Calculated properties

tetragonal lanthanum orthoniobate (LaNbO4) (P-4m2, No. 115) / HSE06@PBE / computed VBM–CBM gap: 3.43 eV; vs experimental value: LaNbO4 (monoclinic fergusonite, C2/c): band gap = 4.35 eV (powder, UV-vis diffuse reflectance)
tetragonal yttrium orthoniobate (YNbO4) (P-4m2, No. 115) / revTPSS / computed VBM–CBM gap: 1.69 eV; vs experimental value: YNbO4 (C2/c): optical gap = 4.1 eV (absorbance spectrum)
2H-SnS2 (P-3m1), at 1.5 GPa / GW (G0W0 from PBE) / computed VBM–CBM gap: 1.83 eV; vs experimental value: SnS2 (P-3m1) at ambient pressure: band gap = 2.34 eV (indirect absorption edge at 5-300 K)
MoSi2-type AlAu2 / MS2 / computed VBM–CBM gap: 0.00 eV; vs experimental value: AlAu2 (phase not stated): band gap = 0 eV (metallic, no gap)
tetragonal GaIn2As3 (I-4m2, No. 119), (001) biaxial strain, ε_∥ = +3%, ε_⊥ = 0 / PBE+D3 / computed VBM–CBM gap: 0.00 eV
trigonal Mo5HfCN5 (P3m1, No. 156) / BLYP / computed VBM–CBM gap: 0.00 eV
tetragonal ZrHfSi2O8 (I-4m2, No. 119), biaxially strained by +1.6% in the (001) plane / PBE0@PBE / computed VBM–CBM gap: 7.46 eV
monoclinic ZnBaOSe (Pm, No. 6) / PW91 / computed VBM–CBM gap: 1.07 eV
monoclinic NbTiN2 (C2/m, No. 12), biaxially strained by -1% in the (001) plane / PBE / computed VBM–CBM gap: 0.00 eV
rhombohedral ZnBaF2Cl2 (R-3m, No. 166) / PBEsol / computed VBM–CBM gap: 3.17 eV
rhombohedral TiMg2SiO6 (R3, No. 146) / PBEsol0 / computed VBM–CBM gap: 5.84 eV
alpha-cesium tin triiodide (Pm-3m, No. 221), uniaxial ε_[001] = +2%, ε_⊥ = 0 / HSE06 / computed VBM–CBM gap: 0.85 eV
trigonal ZnCdSe2 (P3m1, No. 156) / PBEsol+D3 / computed VBM–CBM gap: 0.81 eV; vs experimental value: ZnCdSe2 (alloy, F-43m): band gap = 2.1 eV (experimental value quoted from Adachi's 2009 compilation)
Ta3WC2N2 (Cm), +2.4% biaxial strain in the (100) plane / TPSS / computed VBM–CBM gap: 0.00 eV
orthorhombic Ru2SrBaO6 (Imm2, No. 44), biaxially strained by +2% in the (001) plane / HSE06 / computed VBM–CBM gap: 0.00 eV
tetragonal GaIn3Te4 (I-42m, No. 121) / r²SCAN / computed VBM–CBM gap: 0.17 eV
trigonal GaAlIn2As4 (P3m1, No. 156), P = 3 GPa / PBE / computed VBM–CBM gap: 0.21 eV
Mo2S3Se (P3m1), +2.4% shear strain between [11-20] and [0001] / GW (G0W0 from PBE) / computed VBM–CBM gap: 1.12 eV; vs experimental value: Mo2S3Se (alloy, P63/mmc): optical gap = 1.79 eV (1 layer, photoluminescence)
CrAs (P63/mmc) / SCAN / computed VBM–CBM gap: 0.00 eV; vs experimental value: CrAs (Pnma): band gap = 0 eV (a metal, no gap)
monoclinic GaIn3N4 (Pm, No. 6), uniaxially strained by +1% along [010] / r²SCAN / computed VBM–CBM gap: 0.37 eV
marcasite FeTe2 (Pnnm) / PBEsol (remark: doubtful: the gap is so narrow that the bands may be crossed or inverted) / computed VBM–CBM gap: 0.02 eV; vs experimental value: band gap = 0.92 eV (thermal gap)
trigonal SnHfO4 (P-3m1, No. 164) / PBEsol / computed VBM–CBM gap: 2.28 eV
hexagonal Al5CuNi4 (P-6m2, No. 187) / PBE / computed VBM–CBM gap: 0.00 eV
LiFeAs (P4/nmm), spins alternating (100) planes / PBE / computed VBM–CBM gap: 0.00 eV
monoclinic IrCo4Si10 (C2/m, No. 12) / LDA / computed VBM–CBM gap: 0.00 eV
CdZnSSe (P3m1), +2% biaxial strain in the (0001) plane, other dimensions held / LDA / computed VBM–CBM gap: 0.71 eV; vs experimental value: Cd0.5Zn0.5S0.5Se0.5 (wurtzite, P63mc): band gap = 2.45 eV (film, 300 K, optical transmission)
hexagonal mercuric telluride (HgTe) (P6_3/mmc, No. 194) / HSE06 / computed VBM–CBM gap: 0.00 eV; vs experimental value: HgTe (F-43m): band gap = 0.0 eV (300 K)
tetragonal NiY2SiS6 (P4/mmm, No. 123) / PBEsol / computed VBM–CBM gap: 0.00 eV
Sc2GaAlO6 (Cm), -1% uniaxial strain along [100] / PBEsol / computed VBM–CBM gap: 3.85 eV
tetragonal NbLiS3 (P4mm, No. 99) / HSE06 (remark: doubtful: so small a gap may close between the k-points) / computed VBM–CBM gap: 0.10 eV
orthorhombic VWSiN (Pmm2, No. 25) / PBE (remark: doubtful) / computed VBM–CBM gap: 0.00 eV
hexagonal Ru3LaSi2 (P6/mmm, No. 191), biaxially strained by -0.8% in the (0001) plane / PBEsol / computed VBM–CBM gap: 0.00 eV; vs experimental value: unstrained Ru3LaSi2 (phase not stated): band gap = 0 eV (a metal, no gap)